Compound, Space group, System, Method, Remark, Result, observed
α-cadmium sulfate, "Pmn2_1, no. 31", -, PBE, -, calculated band-gap energy 3.07 eV, -
(110) tetragonal Mn2IrAu surface, "P4/mmm, no. 123", 7.9 Å thick film, PBE, not the ground state, electron work function 4.30 eV, -
Co3NiSi8, Cmmm, -, LDA, -, density of states within about 0.4 eV of the Fermi energy 0.272 states/eV per atom, -
Ta3Ti, Cmmm, "(010) surface, 9.3 Å film", PBE, -, electron work function 4.67 eV, -
tetragonal B2PAs, "P-4m2, no. 115", -, HSEsol, -, calculated largest eigenvalue gap in the neighborhood of the Fermi level 1.719 eV; calculated energy gap between occupied and unoccupied states 1.719 eV, -
2H-silicon carbide, -, -, r2SCAN, -, bulk modulus B0 228 GPa, "SiC (β (3C), F-43m): bulk modulus = 225 GPa (298 K, from elastic constants)"
Os3RuP8, C2/m, -, PBEsol, -, D_calc 8.781 g/cm^3; mean nearest-neighbour (NN) spacing 2.274 Å; a-axis lattice constant 10.19 Å; unit-cell parameter b 5.799 Å; lattice constant c 5.884 Å; β (conventional cell) 90.03 degrees, -
(110) orthorhombic Si3C2Ge surface, "C222_1, no. 20", 13.6 Å thick film, HSE06@PBE, -, conduction band minimum below the vacuum level 3.94 eV, -
monoclinic Sn2GeSi5, "Pm, no. 6", -, LDA, -, a-axis lattice constant 6.960 Å; unit-cell parameter b 4.019 Å; lattice constant c 6.997 Å, -
rhombohedral germanium carbide, "R3m, no. 160", "neutral Ge-site vacancy (V_Ge) (site 4 of 5), 30-atom simulation cell", rSCAN, "doubtful: the moment doesn't fit the electron count, so bands are partly filled on this k-mesh", net magnetic moment of the simulation cell (spin only) 3.758 μB; maximum atom-resolved spin moment 0.483 μB, -
trigonal WSSe, "P-3m1, no. 164", "freestanding sheet, 1 ML", r2SCAN, doubtful, conduction band minimum below the vacuum level 4.16 eV, -
β-Ti3Au, Pm-3n, -, PBEsol, -, density of states within about 0.4 eV of the Fermi energy 1.070 states/eV per atom, -
InGa2N3, P3m1, "Mg substituting for Ga (site 2 of 4), 25% Mg", LDA, doubtful, net magnetic moment of the simulation cell (spin only) 0.049 μB; maximum atom-resolved spin moment 0.044 μB, -
NaNO2, Imm2, "(010) surface, 5.5 Å film", HSE06@PBE, -, calculated band-gap energy 4.54 eV, "bulk NaNO2 (Imm2): optical gap = 3.14 eV (single crystal, 298 K, approximate, optical absorption edge)"
hexagonal TaNbW2S4Se4, "P-6m2, no. 187", -, PBE+D3(BJ), -, density of states within about 0.4 eV of the Fermi energy 0.401 states/eV per atom; isotropic shear modulus μ (Hill approximation) 37.53 GPa; E_Hill 92.64 GPa; elastic constant C11 197.3 GPa; elastic constant C12 48.77 GPa; elastic constant C13 9.54 GPa, -
monoclinic GaAl2BAs4, "Cm, no. 8", "neutral Al-site vacancy (V_Al) (site 1 of 2), pure-element reservoirs, 32-atom supercell", PET-OMat-S (machine-learned potential), -, ΔEf 2.64 eV, -
Mg3In2SiO8, Cm, -, PBE, -, V/N 11.7 Å^3/atom, -
monoclinic CdZn3O4, "Pm, no. 6", "at a (001) biaxial strain of -1.5%, indices referred to the ordered structure's axes", HSE06, -, calculated largest eigenvalue gap in the neighborhood of the Fermi level 1.881 eV; calculated energy gap between occupied and unoccupied states 1.881 eV, "CdZn3O4 (alloy, P63mc): band gap = 2.46 eV (film, near-band-edge luminescence)"
SiGe, P1, "neutral Si vacancy (site 4 of 6), 24-atom cell", PBEsol, doubtful, net magnetic moment of the simulation cell (spin only) 0.121 μB; maximum atom-resolved spin moment 0.013 μB, -
orthorhombic In2PBr, "Pmn2_1, no. 31", -, PET-OMAD-S (machine-learned potential), -, bulk modulus B0 28 GPa, -
(100) tetragonal CeRuPO surface, "P4/nmm, no. 129", 4.0 Å thick film, CHGNet 0.3.0 (machine-learned potential), -, specific surface energy 0.85 J/m^2, -
tetragonal Al2Au, "I4/mcm, no. 140", "neutral Al-on-Au antisite defect (Al_Au), supercell of 24 atoms, under gold-rich conditions", r2SCAN, doubtful: it includes the strain energy of another functional's geometry, ΔEf 0.74 eV, -
FeCoB, Fmmm, "(110) surface, 5.3 Å film", PBEsol, -, specific surface energy 3.05 J/m^2, -
cubic Hf3NbN4, "Pm-3m, no. 221", -, WC, -, density of states within about 0.4 eV of the Fermi energy 0.385 states/eV per atom, -